DFT results

PBE+D3(BJ) run on 1T-HfSe2 (P-3m1) finished: a-axis length = 3.718 Å, cell parameter along the c axis = 6.087 Å, density = 7.667 g/cm3, mean distance to the closest neighbouring atom = 2.670 Å, Hf–neighbour distance averaged over the 6 closest atoms = 2.670 Å [expt.: a = 3.733, c = 6.146 Å (C6), density = 7.46 g/cm³]
PBE run on ordered FeSe₀.₅Te₀.₅ (P6̄m2, no. 187) finished: a-axis length = 4.000 Å, cell parameter along the c axis = 5.057 Å, density = 7.542 g/cm3, mean distance to the closest neighbouring atom = 2.521 Å, smallest interatomic separation = 2.409 Å
PBE run on VCoAg (Imm2, no. 44) (remark: doubtful) finished: a-axis length = 2.966 Å, unit-cell parameter b = 3.117 Å, cell parameter along the c axis = 9.050 Å, density = 8.641 g/cm3, mean distance to the closest neighbouring atom = 2.504 Å, smallest interatomic separation = 2.381 Å
PBEsol run on ordered Cd₀.₅Hg₀.₅S (Cm, no. 8), substitutional manganese impurity at the cadmium site, 12.5% Mn-doped, under +0.8% (101̄0) epitaxial strain finished: a-axis length = 7.059 Å, unit-cell parameter b = 4.183 Å, cell parameter along the c axis = 6.805 Å, avg. dopant–NN distance (4 neighbors) = 2.387 Å, per-atom volume change ΔV/V_0 = -0.937 %
r²SCAN run on Sc3InN4 (I4/mmm), C substituting for N (next to 2 In and 4 Sc), 6.25% C finished: a-axis length = 4.545 Å, cell parameter along the c axis = 9.197 Å, avg. dopant–NN distance (6 neighbors) = 2.289 Å, per-atom volume change ΔV/V_0 = 0.698 %
PBE run on monoclinic AlNbO₄ (C2/m, no. 12) finished: a-axis length = 12.26 Å, unit-cell parameter b = 3.796 Å, cell parameter along the c axis = 6.542 Å, density = 4.212 g/cm3, mean distance to the closest neighbouring atom = 1.876 Å, lattice parameter β (conventional cell) = 107.8 deg [expt.: a = 12.156, b = 3.735, c = 6.489 Å (X-ray powder diffraction, on the paper's own axes)]
PBEsol run on Ni₄AgCuSn₂ (R3̄m, no. 166) finished: a-axis length = 4.233 Å, cell parameter along the c axis = 20.84 Å
PBE run on Cd₃Mg₃SSe₅ (P3m1, no. 156), substitutional phosphorus impurity at the selenium site (site 2 of 5), 1/20 substitution finished: a-axis length = 4.271 Å, cell parameter along the c axis = 20.91 Å, avg. dopant–NN distance (4 neighbors) = 2.532 Å, per-atom volume change ΔV/V_0 = -0.619 %
r²SCAN run on CsCl-type RuTi, substitutional zinc impurity at the titanium site, 12.5% Zn doping finished: a-axis length = 3.059 Å, avg. dopant–NN distance (8 neighbors) = 2.664 Å, per-atom volume change ΔV/V_0 = -1.071 %
PBEsol run on rock-salt PbSe (Fm3̄m, no. 225) finished: a-axis length = 6.106 Å, density = 8.348 g/cm3, mean distance to the closest neighbouring atom = 3.053 Å, Pb–neighbour distance averaged over the 6 closest atoms = 3.053 Å [expt.: a = 6.13 Å (cubic), density = 8.3 g/cm³]
PBE run on ScTi3N4 (Pm-3m), In substituting for Ti, 1 in 12 finished: a-axis length = 4.345 Å, avg. dopant–NN distance (6 neighbors) = 2.254 Å, per-atom volume change ΔV/V_0 = 2.385 %
PBE run on Co₃NiSi₈ (Pm3̄m, no. 221), substitutional ruthenium impurity at the nickel site, 1/4 substitution finished: a-axis length = 5.388 Å, avg. dopant–NN distance (8 neighbors) = 2.429 Å, per-atom volume change ΔV/V_0 = 1.039 %
PBEsol run on Ga₂Al₄As₂PSb₃ (Pm, no. 6) finished: a-axis length = 7.188 Å, unit-cell parameter b = 4.150 Å, cell parameter along the c axis = 10.18 Å
PBE+D3(BJ) run on ordered Sb₂S₁.₅Te₁.₅ (P1, no. 1) finished: a-axis length = 4.080 Å, unit-cell parameter b = 7.042 Å, cell parameter along the c axis = 9.930 Å
rVV10 run on AlB₅N₆ (Cm, no. 8) finished: a-axis length = 13.09 Å, unit-cell parameter b = 2.598 Å, cell parameter along the c axis = 7.110 Å
r²SCAN run on wurtzite AlP, substitutional tellurium impurity at the phosphorus site, 4.17% Te doping finished: a-axis length = 3.891 Å, cell parameter along the c axis = 6.358 Å, avg. dopant–NN distance (4 neighbors) = 2.666 Å, per-atom volume change ΔV/V_0 = 1.366 %
PBEsol run on zinc-blende GaBi (F-43m) finished: a-axis length = 6.333 Å
PBEsol run on NiO (R3̄m, no. 166) finished: a-axis length = 2.923 Å, cell parameter along the c axis = 7.090 Å [expt.: a = 4.18 Å (NaCl type, rhombohedrally distorted)]
PBEsol run on In2GaP3 (P3m1), Pb substituting for In (site 2 of 2), 1 in 8 finished: a-axis length = 4.083 Å, cell parameter along the c axis = 10.01 Å, avg. dopant–NN distance (4 neighbors) = 2.655 Å, per-atom volume change ΔV/V_0 = 2.116 %
PBE run on ordered LiCd₀.₅Zn₀.₅P (R3m, no. 160) finished: a-axis length = 4.201 Å, cell parameter along the c axis = 20.63 Å
PBE+D3(BJ) run on WVS₄ (P6̄m2, no. 187), substitutional phosphorus impurity at the sulfur site (next to 3 W), 6.25% P doping finished: a-axis length = 3.156 Å, cell parameter along the c axis = 11.67 Å, avg. dopant–NN distance (3 neighbors) = 2.422 Å, per-atom volume change ΔV/V_0 = -0.923 %
PBEsol run on LiFeAs (P4/nmm) finished: a-axis length = 3.731 Å, cell parameter along the c axis = 6.063 Å [expt.: a = 3.791 Å]
PBEsol run on ordered Hf₀.₅Ti₀.₅Si₂ (Pm, no. 6) finished: a-axis length = 3.583 Å, unit-cell parameter b = 3.594 Å, cell parameter along the c axis = 7.181 Å, density = 6.279 g/cm3, mean distance to the closest neighbouring atom = 2.519 Å, Hf–neighbour distance averaged over the 10 closest atoms = 2.756 Å
PBE run on Co3S4 (I41/amd) finished: a-axis length = 6.567 Å, cell parameter along the c axis = 9.287 Å
LDA run on Y₃In₃Al₂N₈ (Cm, no. 8) finished: a-axis length = 21.07 Å, unit-cell parameter b = 3.242 Å, cell parameter along the c axis = 5.614 Å, density = 6.762 g/cm3, mean distance to the closest neighbouring atom = 2.218 Å, lattice parameter β (conventional cell) = 95.33 deg
PBEsol run on InAl₅N₆ (P3m1, no. 156), substitutional magnesium impurity at the aluminum site (site 5 of 5), 6.67% Mg doping finished: a-axis length = 3.165 Å, cell parameter along the c axis = 15.70 Å, avg. dopant–NN distance (4 neighbors) = 2.057 Å, per-atom volume change ΔV/V_0 = 0.789 %
PBEsol run on MnFePdNi (Pmm2) finished: a-axis length = 2.670 Å, unit-cell parameter b = 3.544 Å, cell parameter along the c axis = 5.299 Å, density = 9.139 g/cm3, mean distance to the closest neighbouring atom = 2.534 Å, smallest interatomic separation = 2.495 Å
PBE run on Hf₃TiCN₃ (P4mm, no. 99), substitutional niobium impurity at the hafnium site (next to 4 C and 2 N), 8.33% Nb doping finished: a-axis length = 3.186 Å, cell parameter along the c axis = 8.985 Å, avg. dopant–NN distance (6 neighbors) = 2.255 Å, per-atom volume change ΔV/V_0 = -0.596 %
r²SCAN run on CuP₂ (P2₁/c, no. 14) finished: a-axis length = 5.768 Å, unit-cell parameter b = 4.794 Å, cell parameter along the c axis = 7.506 Å [expt.: a = 5.8, b = 4.806, c = 7.526 Å (X-ray diffraction, on the paper's own axes)]
PBEsol run on ZnS, (10-10) film, slab thickness of about 10 Å finished: a-axis length = 3.781 Å, unit-cell parameter b = 6.206 Å, mean distance to the closest neighbouring atom = 2.265 Å, thickness between the outermost atoms = 7.996 Å
PBE+D3(BJ) run on ordered MoS₀.₅Se₁.₅ (P6̄m2, no. 187), substitutional bismuth impurity at the molybdenum site (site 1 of 3), 1/12 substitution finished: a-axis length = 3.309 Å, cell parameter along the c axis = 24.93 Å, avg. dopant–NN distance (6 neighbors) = 2.766 Å, per-atom volume change ΔV/V_0 = 3.343 %
PBEsol run on D022 NbAl3 (I4/mmm), Zr substituting for Nb, 1 in 9 finished: a-axis length = 3.835 Å, cell parameter along the c axis = 8.609 Å, avg. dopant–NN distance (12 neighbors) = 2.845 Å, per-atom volume change ΔV/V_0 = 1.096 %